Benchmark for C9H6Br3N (P-1)

Volume. Calculations give 12.7 Å³/atom with r²SCAN+rVV10. In the lab it is 13.09 Å³/atom (120 K, diffraction).